Calculated properties

SG4 predicts that 4H-Ge in P63/mmc (-0.8% uniaxial strain along [11-20]) has a volume of 22 Å³/atom. Measurements on unstrained Ge (Fd-3m) find a volume of 22.64 Å³/atom (298 K, diffraction).
PET-OMAD-S (machine-learned potential) predicts that fcc Ir in Fm-3m (-1.6% biaxial strain in the (111) plane) has a volume of 14 Å³/atom. As measured, unstrained Ir (Fm-3m) has a volume of 14.15 Å³/atom (diffraction).
DFT-LDA predicts that monoclinic antimony sulfobromide in C2/m (P = 2 GPa) has a volume of 24 Å³/atom. Experimentally, SbSBr (Pnma) at ambient pressure has a volume of 26.01 Å³/atom (diffraction).
DFT (PBEsol) gives ZrCuGaAl in Pmmm a volume of 16 Å³/atom.
r2SCAN meta-GGA gives orthorhombic CHf2N3Zr2 in Pmm2 a volume of 12 Å³/atom.
r²SCAN+D3(BJ) gives trigonal PtSTe3Ti in P3m1 a volume of 25 Å³/atom.
HSE12 predicts that tetragonal Ge2LaPt2 in I4/mmm has a volume of 20 Å³/atom.
DFT (PBEsol) predicts that TlZnInI2Br4 in C2 has a volume of 34 Å³/atom.
DFT (PBEsol) gives CaZn3Te4 in Pm a volume of 31 Å³/atom.
DFT (PBEsol) predicts that hexagonal AgCa2CuP2 in P-6m2 has a volume of 19 Å³/atom.
DFT (PBEsol) gives Al3BAs4 in R3m a volume of 21 Å³/atom.
r2SCAN meta-GGA predicts that rhombohedral Al6Fe2TiZr3 in R3m (remark: doubtful) has a volume of 17 Å³/atom.